Q: What does PBE+U give for triclinic V7Li6O14 [No. 2]?
A: The unit-cell parameter a is 6.633 Å, the b is 6.705 Å and the lattice parameter c is 6.736 Å.

Q: What does PBE give for tetragonal Zr2GeSiO8 [No. 82] (biaxially strained by +2% in the (100) plane, cell otherwise fixed) (remark: doubtful)?
A: The average electron effective mass is 1.43 mₑ.

Q: What does PBE+U give for rhombohedral InMn3Na2O8 [No. 166]?
A: The largest local spin magnetic moment μ_spin is 3.570 μ_B.

Q: What does PBE0@PBE give for trigonal ordered GaTe0.75Se0.25 [No. 164] (ordered P-3m1 structure with 17% unlike-atom pairs)?
A: The calculated VBM–CBM gap is 1.3 eV.

Task: estimate the PET-OMat-S (machine-learned potential) result for cubic GaAlOs4O8 [No. 216].
Answer: volume 12 A^3/atom

Q: What does MACE-MPA-0 (machine-learned potential) give for monoclinic SnNiAg2 [No. 6]?
A: The ΔEf is 0.0 eV/atom.

Task: estimate the PBE result for monoclinic NbLaBa2S6 [No. 12].
Answer: average electron effective mass 0.49 mₑ

Task: estimate the PET-OMat-S (machine-learned potential) result for orthorhombic Bi3N5 [No. 44] (remark: without LO-TO splitting).
Answer: maximum zone-center phonon frequency (no LO-TO splitting) 557 cm-1

Task: estimate the GW (G₀W₀@PBE) result for AlGa2Sb3 [I-4m2].
Answer: calculated lowest direct bandgap 1.066 eV

Task: estimate the MACE-MPA-0 (machine-learned potential) result for rhombohedral ordered Cd0.5Zn0.5Te [No. 160] (-2.25% equibiaxial strain in (0001)) (remark: without LO-TO splitting).
Answer: maximum zone-center phonon frequency (no LO-TO splitting) 160 cm-1

Q: What does PET-OMAD-S+D3(BJ) (machine-learned potential) give for monoclinic ordered Mg0.75Zn0.25O [No. 12]?
A: The volume is 9 A^3/atom.

Q: What does r2SCAN give for NaSnP [P63mc]?
A: The volume is 26 A^3/atom.

Q: What does revPBE give for B2 WMo [Pm-3m] (started as P4/mmm)?
A: The total energy with respect to the CsCl structure type is 2.41 meV atom⁻¹.

Task: estimate the r2SCAN result for HgGa2S4 [P-42m].
Answer: volume 23 A^3/atom
Experimentally, HgGa2S4 (I-4) has a volume of 22.21 Å³/atom (diffraction).

Q: What does SevenNet-l3i5 (machine-learned potential) give for ZrTaC2 [Pmm2] (-2.25% biaxial strain in the (001) plane)?
A: The E_strain is 20.98 meV atom⁻¹ and the mean in-plane stress (negative in compression) is -12.71 GPa.

Task: estimate the BLYP+SOC result for hexagonal WTiN2 [No. 187] (remark: doubtful: it includes the strain energy of another functional's geometry).
Answer: ΔEf -0.9 eV/atom

Q: What does PET-OMat-S (machine-learned potential) give for BeCdSeTe [R3m]?
A: The volume is 22 A^3/atom.

Q: What does PBE+D3(BJ) give for rhombohedral magnesium indium selenide [No. 166]?
A: The density is 4.998 g/cm3, the nearest-neighbor distance averaged over all atoms is 2.583 Å, the unit-cell parameter a is 4.070 Å, the lattice parameter c is 39.58 Å and the min. NN distance for In is 2.515 Å.
Experiment gives it a = 4.03, c = 39.7 Å.

Q: What does LDA give for rock-salt ScN [Fm-3m] (-2.4% uniaxial strain along [110])?
A: The average DOS within approximately ±0.2 eV of the Fermi level is 0.037 states/eV per atom, the E_strain is 8.577 meV atom⁻¹ and the applied uniaxial stress (σ > 0 for tension) is -10.59 GPa.

Task: estimate the PBEsol result for NiCuAl2 [P3m1].
Answer: unit-cell parameter a 2.742 Å, lattice parameter c 8.049 Å, density 5.583 g/cm3 and nearest-neighbor distance averaged over all atoms 2.459 Å

Task: estimate the PET-OMat-S (machine-learned potential) result for Ga3AlAs4 [I-42m] (+1.5% biaxial strain in the (100) plane).
Answer: volume 24 A^3/atom

Task: estimate the PBEsol result for orthorhombic GaIn2Sb2P [No. 44] (remark: doubtful).
Answer: Debye temperature from elastic wave velocities 232.6 K

Q: What does PBE give for hexagonal AlAg [No. 187] (biaxially strained by +2% in the (0001) plane, cell otherwise fixed)?
A: The average DOS within approximately ±0.2 eV of the Fermi level is 0.262 states/eV per atom and the average Fermi velocity is 9.831 10⁵ m/s.

Task: estimate the EAM (force field) result for tetragonal CuCoTi2 [No. 123].
Answer: elastic stiffness c44 87.71 GPa and Poisson's ratio from the Hill-averaged bulk and shear moduli 0.377

Task: estimate the PBEsol result for rhombohedral PbCaF4 [No. 166] (-2% equibiaxial strain in (0001)).
Answer: out-of-plane strain normal to (0001) 2.193 %

Q: What does PET-MAD-S 1.6 (machine-learned potential) give for trigonal Zn2GeS3 [No. 156] (remark: doubtful: it includes the strain energy of another functional's geometry)?
A: The ΔEf is -0.6 eV/atom.

Task: estimate the r2SCAN result for orthorhombic PtIr [No. 65].
Answer: average DOS within approximately ±0.2 eV of the Fermi level 1.130 states/eV per atom and average Fermi velocity 5.963 10⁵ m/s

Q: What does Stillinger-Weber (force field) give for cubic ordered Cd0.25Hg0.75Se [No. 215] (biaxially strained by -1.5% in the (001) plane, cell otherwise fixed) (remark: without LO-TO splitting)?
A: The maximum zone-center phonon frequency (no LO-TO splitting) is 239 cm-1.

Task: estimate the revPBE result for a sheet of zirconium ditelluride.
Answer: E_vac − EF 4.6 eV

Task: estimate the SevenNet-0 (machine-learned potential) result for orthorhombic yttrium orthoaluminate [No. 74].
Answer: bulk modulus B0 182 GPa
As measured, YAlO3 (GdFeO3-type perovskite, Pnma) has a bulk modulus of 192 GPa (isothermal, from high-pressure compression).

Task: estimate the PBE+D3(BJ) result for orthorhombic ReMo3S8 [No. 44] (ε_[100] = -1.2%, uniaxial).
Answer: longest center-to-vertex distance in the Mo coordination polyhedron 2.443 Å and avg. transverse strain εT 0.262 %

Q: What does PBEsol give for Si2CGe [P3m1]?
A: The unit-cell parameter a is 3.379 Å, the lattice parameter c is 18.05 Å, the density is 3.933 g/cm3, the nearest-neighbor distance averaged over all atoms is 2.052 Å, the shortest C–neighbor distance in the first coordination shell is 1.893 Å and the longest center-to-vertex distance in the C coordination polyhedron is 2.025 Å.